With HSE06, we obtain for LiCuO2 (C2/m) a computed Eg of 2.32 eV.
Calculations on NbO(PO4) (P4/n) with DD-r2SCANH with spin-orbit coupling yield a computed Eg of 6.18 eV.
Calculations on Ag3RhCl6 (R3) with HSE06 yield a computed Eg of 2.85 eV.
Calculations on orthorhombic CaPoO₃ (Pnma) with r²SCAN yield a computed Eg of 3.73 eV.
Calculations on orthorhombic LaTi₃SnBi₃ (Fmmm) with r²SCAN yield a computed Eg of 0.00 eV.
Calculations on rock-salt NbC (Fm-3m) with r2SCAN+rVV10 yield a computed Eg of 0.00 eV. In the lab, NbC (Fm-3m) shows a band gap of 0 eV (a metal, no gap).
With HSE06, we obtain for Cs2Pt3Ge4 (Ibam) a computed Eg of 0.00 eV.
Calculations on Ba2In2O5 (Ima2) with HSE06 yield a computed Eg of 2.19 eV. As measured, Ba2In2O5 (Ima2) has an optical gap of 2.94 eV (at an unstated temperature, by diffuse reflectance spectroscopy, on a polycrystal).
With r²SCAN, we obtain for tetragonal YCuAs₂ (P4/nmm) a computed Eg of 0.00 eV.
With r²SCAN, we obtain for tetragonal SrIr₂Al₄ (I4/mcm) a computed Eg of 0.00 eV.
Calculations on orthorhombic Rb₂PdAs₂ (Cmcm) with HSE06 yield a computed Eg of 1.57 eV.
With r²SCAN, we obtain for trigonal YAl₃C₃ (P3̄1m) a computed Eg of 0.77 eV.